Simulation summary

1. NaCl-type BaTe (100) surface: r2SCAN+rVV10 ionization energy calculated with the slab's functional 4.59 eV, electron affinity χ at the slab's level of theory 2.68 eV; vs experimental value: BaTe (cubic, Fm-3m): ionisation energy 4.8 eV (298 K, photoelectric threshold), electron affinity 1.43 eV (298 K)
2. AlSb (110) surface: r2SCAN+rVV10 ionization energy calculated with the slab's functional 5.06 eV, electron affinity χ at the slab's level of theory 3.63 eV; vs experimental value: ionisation energy 5.22 eV ((110) face), electron affinity 3.6 eV (single crystal, (110) face, 300 K)
3. GaAlAsP in P3m1, (10-10) surface: r2SCAN+rVV10 ionization energy calculated with the slab's functional 5.44 eV, electron affinity χ at the slab's level of theory 3.91 eV
4. Al2SbAs in I-42d, (110) surface: r2SCAN+rVV10 ionization energy calculated with the slab's functional 5.30 eV, electron affinity χ at the slab's level of theory 3.78 eV